First-principles data

Sc2O3 (P-3m1)
functional: PBE0
theoretical largest gap near EF: 5.975 eV
theoretical energy of the lowest unoccupied state relative to the highest occupied state: 5.975 eV
experiment: Sc2O3 (Ia-3): band gap 6.3 eV

ordered In0.5Ga0.5N (11-20) (P3m1, trigonal), slab thickness = 10.1 Å
functional: PBEsol
average nearest-neighbor distance: 1.959 Å
slab thickness between the outermost nuclei: 8.756 Å
shortest interatomic distance: 1.850 Å

SiP, As atom occupying a P lattice site (As_P) (site 3 of 3) in a sheet, substituted fraction x = 1/18
functional: AM05
EA: 3.82 eV

ordered Na0.5Li0.5TaO3 (R3, rhombohedral)
functional: LDA
V/N: 11.5 Å^3/atom